Calculated properties

Task: estimate the EAM (force field) result for Fe4CoAl2 (R-3m, #166) (under 2 GPa pressure).
Answer: volume 12.3 Å³ per atom

Task: estimate the GFN1-xTB (tight binding) result for PbTe (P63/mmc, #194) (uniaxial strain ∥ [0001]: -2%).
Answer: volume 30.1 Å³ per atom
As measured, unstrained PbTe (Fm-3m) has a volume of 33.73 Å³/atom (diffraction).

Task: estimate the DFT (r2SCAN) result for MnZnF4 (P-1, #2) (remark: not the ground state).
Answer: volume 12.1 Å³ per atom

Task: estimate the r2SCAN+rVV10 result for BiPbF7 (P-1).
Answer: volume 15.2 Å³ per atom

Task: estimate the hybrid DFT (HSE06) result for TaCo4Al5 (P4/mmm) (+1% biaxial strain in the (001) plane).
Answer: volume 12.3 Å³ per atom

Q: What does DFT-PBEsol give for Co4NiCu (P3m1, #156)?
A: The volume is 10.5 Å³ per atom.

Q: What does DFT (r2SCAN) give for Mg4Sn3GeN8 (P1, #1)?
A: The volume is 13.3 Å³ per atom.

Task: estimate the DFT (r2SCAN) result for Sc4WMn5 (P4/mmm) (remark: doubtful).
Answer: volume 18.2 Å³ per atom

Q: What does MACE-MPA-0 (machine-learned potential) give for MgLa2SiO6 (R-3)?
A: The volume is 11.3 Å³ per atom.

Q: What does DFT (r2SCAN) give for Mg4LaIn3 (P4/mmm, #123)?
A: The volume is 26.3 Å³ per atom.

Task: estimate the r2SCAN+D3(BJ) result for Hf4Se5S3 (Pm, #6).
Answer: volume 24.5 Å³ per atom

Task: estimate the DFT-PBEsol result for Ca2Rh3Zn (R-3m).
Answer: volume 17.3 Å³ per atom